DFT results

With PBEsol, we obtain for NaCl-type tin arsenide (uniaxial [001] strain of -1%) an electrical resistivity at 300 K of 7 μΩ·cm. In experiments on unstrained SnAs (Fm-3m), the resistivity is 50 μΩ cm (298 K). With PBEsol, we obtain for alpha-magnesium ((0001) in-plane biaxial strain of -3%) an electrical resistivity at 300 K of 4 μΩ·cm. Measurements on unstrained Mg (P63/mmc) find a resistivity of 4.46 μΩ cm (298 K, 99.80% pure). Calculations on B2 RhY (Pm$\bar{3}$m, No. 221) with r²SCAN yield a mean density of states in a window of roughly ±0.2 eV centred on E$_{F}$ of 0.496 states/eV per atom, a Fermi-surface average of v$_{F}$ of 5.244 10⁵ m/s and a bulk resistivity × MFP, directional mean of 14.44 10⁻¹⁶ Ω m². With PBE, we obtain for Cd$_{3}$STe$_{2}$ (I$\bar{4}$m2, No. 119) a calculated direct band gap of 0.481 eV. Calculations on GaInN$_{2}$ (R3m, No. 160) (uniaxially strained by +3% along [0001], zero transverse strain) with PBE+SOC (remark: doubtful: so small a gap may close between the k-points) yield a calculated band-gap energy of 0.0 eV. Experiment gives In0.5Ga0.5N (alloy, wurtzite, P63mc) a band gap of 1.75 eV (film, 295 K, optical absorption). Calculations on K$_{2}$PdBr$_{4}$ (potassium tetrabromopalladate(II)) (P4/mmm, No. 123) (uniaxial [001] strain of +2%) with PBEsol yield a wavenumber of the lowest-lying optical phonon at the Brillouin zone centre (negative if imaginary) of 45.09 cm⁻¹. Calculations on ZnBeS$_{2}$ (P$\bar{4}$m2, No. 115) (uniaxial [100] strain of -2.4%) with PBEsol yield a CBM effective mass of 0.40 m0. With r²SCAN, we obtain for TiNbMoC2 (R3m) a volume of 12 Å³ per atom. With PBEsol, we obtain for CaCN$_{2}$ (calcium cyanamide) (R$\bar{3}$m, No. 166) (uniaxial [0001] strain of +3%) an a of 3.612 Å, a cell length c of 15.22 Å, a ρ of 2.320 g/cm³, an average nearest-neighbor distance of 1.542 Å, a shortest Ca–neighbor distance in the first coordination shell of 2.457 Å and a maximum first-shell Ca–neighbour separation r$_{max}$ of 2.457 Å. Experiment gives unstrained CaCN2 (F5_1 type, R-3m) a = 3.68, c = 14.88 Å. Experiment gives unstrained CaCN2 (hexagonal, R-3m) a density of 2.29 g/cm³ (298 K). Calculations on zinc-blende aluminum arsenide (F$\bar{4}$3m, No. 216) (at a pressure of 2 GPa) with PBEsol yield an a of 5.632 Å, a ρ of 3.789 g/cm³, an average nearest-neighbor distance of 2.439 Å, a shortest As–neighbor distance in the first coordination shell of 2.439 Å, a maximum first-shell As–neighbour separation r$_{max}$ of 2.439 Å and a relative volume variation of -2.581 %. Experimentally, AlAs (cubic, F-43m) at ambient pressure has a = 5.662 Å and a density of 3.76 g/cm³ (300 K). Calculations on zinc-blende ZnSe ((111) in-plane biaxial strain of +2%) with PET-OMat-S+D3(BJ) (machine-learned potential) yield a wavenumber of the lowest-lying optical phonon at the Brillouin zone centre (negative if imaginary) of 197.2 cm⁻¹. Calculations on TiNiSi (F-43m) (+2.4% uniaxial strain along [001], other dimensions held) with TASK yield a hole effective mass (harmonic mean over directions) of 0.873 m0. With PET-OMat-S (machine-learned potential), we obtain for ZnO (F-43m) (-0.75% biaxial strain in the (001) plane) an average lattice thermal conductivity at room temperature of 54.40 W m⁻¹ K⁻¹, a lattice contribution to the thermal conductivity normal to the c axis at room temperature of 52.53 W m⁻¹ K⁻¹, a κ$_{L}$ along the c axis at room temperature of 58.13 W m⁻¹ K⁻¹ and an orientation-averaged phonon thermal conductivity at room temperature for isotopically pure material of 60.03 W m⁻¹ K⁻¹. When unstrained ZnO (P63mc) is measured, the thermal conductivity is 54 W/(m K) (single crystal, along c, 300 K). When unstrained ZnO (hexagonal, P63mc) is measured, the thermal conductivity is 54 W/(m K) (300 K, mean over crystal axes). When unstrained ZnO (wurtzite, P63mc) is measured, the thermal conductivity is 60 W/(m K) (in the basal plane). Calculations on cubic Laves phase LaAl$_{2}$ with PBEsol yield a calculated band-gap energy of 0.0 eV. In the lab, it shows a band gap of 0 eV (a metal, no gap). With LDA, we obtain for YCdPb (F-43m) a heat of formation of -0.2 eV/atom. Calculations on Si2GeSn (P-4m2) (-1.5% biaxial strain in the (001) plane) with PBE yield a volume of 24 Å³ per atom.